RbPtGa2 in R-3m; r2SCAN+rVV10; bulk modulus 26 GPa
Hf8CdAl2PbN5 in P3m1; PBEsol; bulk modulus 152 GPa
PrSiC6 in P6/mmm; r2SCAN+rVV10; bulk modulus 138 GPa
MgHfZr2N4 in P4_2/mmc; r2SCAN; bulk modulus 249 GPa
ZrTiGe2 in Pmn2_1; r2SCAN+rVV10; bulk modulus 137 GPa
Sc3Hf2TiC4 in P-3m1; LDA; bulk modulus 138 GPa
Y2ON in R-3m; r2SCAN; bulk modulus 164 GPa
CeTbSe3 in R3c; r2SCAN; bulk modulus 58 GPa
Fe2CoAl8 in C2/m; r2SCAN; bulk modulus 109 GPa
Mo4SiTe8 in F-43m; r2SCAN+rVV10; bulk modulus 73 GPa
K2TlIn9Ga6O24 in C2/m; r2SCAN; bulk modulus 155 GPa
Rb2PaTaO6 in Fm-3m; r2SCAN; bulk modulus 170 GPa
Ni6VO8 in Fm-3m; r2SCAN+U; bulk modulus 180 GPa
HfAuIn in F-43m; PBEsol; bulk modulus 126 GPa
Ga10Se13 in R3; r2SCAN+rVV10; bulk modulus 29 GPa
Pt6SnTe in I4mm; r2SCAN; bulk modulus 175 GPa
MoSi2O7 in P2/c; r2SCAN+U+rVV10; bulk modulus 43 GPa
KBC7 in P6/mmm; r2SCAN; bulk modulus 101 GPa
LaTi3NbN5 in Pmmn; PBEsol; bulk modulus 245 GPa
Ho3Rh2Si3 in Cmcm; r2SCAN; bulk modulus 121 GPa
MgSi2B12 in Imma; r2SCAN; bulk modulus 174 GPa
Ni17Rh2O20 in P-1; r2SCAN+U; bulk modulus 203 GPa
Mn3MoO6 in R-3; r2SCAN+U; bulk modulus 135 GPa
Bi2Te3 in P-3m1; r2SCAN+rVV10; bulk modulus 28 GPa; vs observed: Bi2Te3 (alpha, rhombohedral tetradymite, R-3m): bulk modulus 32.5 GPa